Formula	Space group	Case	experiment	Theory	Remark	Result
trigonal CsRbSnF6	P312	-	-	PBEsol0	-	theoretical band gap 8.45 eV
CdMn2SSe2	Imm2	-	-	DFT-HSE06	not the ground state	net magnetic moment 1.67 μB/atom
trigonal Ba2PbTe3	P-3m1	-	-	DFT-r2SCAN	-	bulk modulus 34 GPa
orthorhombic Ru2CoNiAl4	Immm	-	-	vdW-DF2	-	density of states within about 0.4 eV of the Fermi level 0.418 states/eV per atom; energy relative to the P4/mmm order with 100% unlike pairs 0.924 meV/atom
monoclinic ordered Cs1.5Rb0.25K0.25HgP	Cm	-	-	DFT-PBEsol	-	formation energy -0.23 eV/atom
α-TeO2	P4_12_12	[001] axis strained uniaxially by +2%	unstrained TeO2 (P41212): volume 14.70 Å³/atom (diffraction)	SevenNet-0 (machine-learned potential)	-	volume 16.0 Å³/atom
orthorhombic ordered In0.25Al0.75As0.75P0.25	Amm2	[100], [001] shear strain component = +1.5%	-	DFT-r2SCAN	-	onset of strong absorption (10 per μm) 2.844 eV; reflectance at 589 nm 29.89 %; refractive index at 589 nm 3.411; extinction coefficient at 589 nm 0.058; refractive index at 193 nm 1.456; extinction coefficient at 193 nm 2.653
monoclinic C2H5N3S3	Cc	-	-	r²SCAN+D3(BJ)	-	volume 11.8 Å³/atom
hexagonal Ta6Bi2P	P-62m	-	-	SCAN+rVV10	-	formation energy 0.03 eV/atom
monoclinic ordered Sr0.5Ca0.5IrO3	C2/m	-	-	optB88-vdW	doubtful: it includes the strain energy of another functional's geometry	formation energy -2.05 eV/atom
trigonal HfTaGaC	P-3m1	-	-	WC	-	density of states within about 0.2 eV of the Fermi level 0.285 states/eV per atom
tetragonal V5Al4	I4/mmm	-	-	DFT-PBEsol	-	volume 13.9 Å³/atom
tetragonal Y3ZnGa2	I4/mmm	(001) in-plane biaxial strain of +1.5%	-	DFT-PBEsol	-	density of states within about 0.4 eV of the Fermi level 0.606 states/eV per atom; energy relative to the unstrained cell 2.740 meV/atom; mean in-plane stress, positive in tension 1.523 GPa
tetragonal Pd12InSn2	I4/m	-	-	DFT-r2SCAN	-	density 11.40 g/cm³; mean distance to the nearest neighbour 2.786 Å; lattice constant a 6.259 Å; lattice constant c 12.11 Å; mean distance from the Pd site to its 12 nearest neighbours 2.817 Å
tetragonal AgAlSe2	P-4m2	(001) in-plane biaxial strain of -1.5%	unstrained AgAlSe2 (I-42d): band gap 2.55 eV	HSEsol	-	theoretical band gap 1.77 eV
hexagonal Hf4AuGeC2	P-6m2	(0001) in-plane biaxial strain of +3%	-	DFT-HSE06	-	theoretical band gap 0.00 eV